With the study of a defect (r²SCAN+rVV10, against HSE06's band edges, with one trapped carrier's self-interaction removed), we obtain for Sb replacing Te in Te7O6F30 in R-3 an energy of formation of the defect with the Fermi energy at the gap centre, in the growth limit that favours it of 1.07 eV.
Calculations on RbSn3 in P63/mmc with r²SCAN+rVV10 yield a V/N of 35 Å³ per atom.
Calculations on the (023) surface of Sc4SeS2 in Cmcm with r²SCAN+rVV10 yield an E_vac − E_F of 3.2 eV.
Calculations on the (101) face of CaZr2Ir2 in I4/mmm with r2SCAN yield an E_vac − E_F of 2.8 eV.
Calculations on interstitial H in GeI2 (germanium diiodide) in R-3m with the study of a defect in HSE06 (with r²SCAN+rVV10's lattice and size correction) yield a depth of the defect donor level from the conduction band edge (HSE06 hybrid functional) of 1.39 eV, a HSE06 acceptor ionisation energy of the defect, measured from the top of the valence band of 1.19 eV, a HSE06 trap depth of the deepest defect level, relative to the nearest band edge of 1.19 eV and a HSE06 defect formation energy of interstitial hydrogen in the +1 charge state (Fermi level at the VBM, H2 gas reservoir) of 0.80 eV.
With r²SCAN+rVV10, we obtain for AgGa5Se8 in Amm2 a V/N of 24 Å³ per atom.
Calculations on In7IrAs8S32 in I-4 with HSE06 yield a calculated energy band gap of 1.5 eV.
Calculations on the (112) face of Ta5W3 in P4/mmm with r2SCAN yield an E_vac − E_F of 4.2 eV.
Calculations on the (010) face of In4AsP3 in Amm2 with r²SCAN+rVV10 yield a surface energy per unit area of 0.8 J m-2.
With a search for surface states (r²SCAN), we obtain for BaSrTi2O6 (BST50) in P4/mmm (face: (1 1 0)) (remark: the crystal distorts in a learned potential) a calculated total in-gap energy width of surface states of 0.00 eV, a calculated extension of filled surface states into the gap from the valence band edge of 0.00 eV and a calculated band gap narrowing due to unoccupied surface states of 0.00 eV.
Calculations on NiAl2 in I4/mmm with r2SCAN yield an E_form of -0.5 eV atom⁻¹.
Calculations on Ti7Sn4 in R-3m with r2SCAN yield an incompressibility of 104 GPa.
With r2SCAN, we obtain for Y4Te3 in Cmmm an E_form of -1.2 eV atom⁻¹.
Calculations on hcp magnesium in P63/mmc (spin polarisation off) with r2SCAN yield a V/N of 22 Å³ per atom. When Mg (P63/mmc) is measured, the volume is 23.24 Å³/atom (diffraction).
Calculations on Br replacing O in SmOF (samarium oxyfluoride) in R-3m with the study of a defect in HSE06 (with r²SCAN's lattice and size correction) (remark: 4f levels left out) yield a depth of the defect donor level from the conduction band edge (HSE06 hybrid functional) of 0.95 eV, a HSE06 acceptor ionisation energy of the defect, measured from the top of the valence band of 5.51 eV and a HSE06 trap depth of the deepest defect level, relative to the nearest band edge of 0.95 eV.
With r2SCAN, we obtain for GdIn in P4/mmm a net magnetization of 0.0 Bohr magnetons per atom.